Computed values

As measured, Fe2VSn (Fm-3m) has a volume of 13.23 Å³/atom (diffraction). L21 Fe2VSn was studied in optB88-vdW, where its volume per atom equals 13.5 Å³ per atom. Na1 P2 S6 Yb1 [No. 2] was studied in PBE+D3, where its volume per atom equals 21.4 Å³ per atom.